Calculated properties

We ran PBEsol on rock-salt magnesium selenide and found that its E_f is -1.26 eV/atom. Experimentally, it has a formation enthalpy of -272.3 kJ/mol (rocksalt, 298 K).

We ran MACE-MPA-0 (machine-learned potential) on Cd1 Mn1 O4 Zn2 (Pm) and found that its lowest zone-center optical phonon frequency (negative if imaginary) is 65.77 cm-1.

We ran PBE on Al1 Cu1 Ni1 Pt1 (P4mm) (remark: doubtful: it includes the strain energy of another functional's geometry) and found that its E_f is -0.32 eV/atom.

We ran LDA on Al1 Ga1 In2 P4 (P3m1) (constrained to the In₂GaAlAs₄ lattice) (remark: doubtful: the gap is so narrow that the bands may be crossed or inverted) and found that its calculated minimum direct band gap is 0.023 eV.

When AgInAsCl (I212121) is calculated with PBE, the E_f is -0.30 eV/atom.

We ran PET-OMat-S (machine-learned potential) on Ni1 Si2 Ta1 (Pmn2₁) and found that its E_f is -0.33 eV/atom.

When calcite-type scandium orthoborate is calculated with GW (G0W0 from PBE), the calculated energy gap is 7.05 eV.

When ZB gallium monoarsenide is calculated with r2SCAN, the volume per atom is 22.9 Å3/atom. Experiment gives it a volume of 22.59 Å³/atom (diffraction).